Simulation summary

Formula; Symmetry; System; measured; Method; Remark; Result
ordered Mg₀.₂₅Cd₀.₂₅Zn₀.₅Te; Pm; -; -; DFT-PBE; -; volume 32.3 Å³ per atom
ScTaO4; P-1; +1% uniaxial strain along [100]; -; SevenNet-l3i5 (machine-learned potential); -; "energy relative to the unstrained cell 0.746 meV/atom; uniaxial stress, positive in tension 2.123 GPa"
ScAlSiO; R3̄m; -; -; SevenNet-l3i5 (machine-learned potential); -; volume 16.0 Å³ per atom
TiTaRuCo; P4mm; -; -; DFT-r2SCAN; doubtful: it includes the strain energy of another functional's geometry; formation energy -0.47 eV per atom
ilmenite CdSnO₃; R3̄; +1.6% [0001] uniaxial strain; -; PET-OMAD-S+D3(BJ) (machine-learned potential); -; volume 12.9 Å³ per atom
TaNb₂MoCo₈; P3m1; -; -; DFT-PBEsol; doubtful; formation energy -0.16 eV per atom
InBGe; P6₃/mmc; -; -; DFT-PBEsol; doubtful: the k-mesh, or the interpolation on it, may be too coarse; density of states within about 0.2 eV of the Fermi level 0.292 states/eV per atom
AlTaO4; P-4m2; at 3 GPa; -; HSE06@PBE; -; calculated band gap 5.08 eV
Ni₂In₅; I4/mmm; at 8 GPa; -; MACE-MPA-0 (machine-learned potential); -; volume 18.5 Å³ per atom
W₂ZrSi₂; I4/mmm; -; -; DFT-PBEsol; -; density of states within about 0.2 eV of the Fermi level 0.786 states/eV per atom
orthorhombic tridymite (SiO₂); C222₁; +2% (100) biaxial strain; unstrained SiO2 (C2221): volume = 15.08 Å³/atom (diffraction); PET-OMAD-S (machine-learned potential); -; volume 16.2 Å³ per atom
ordered Zr₀.₇₅Hf₀.₂₅O₂; R3̄m; at 5 GPa; -; DFT-PBEsol; -; volume 10.6 Å³ per atom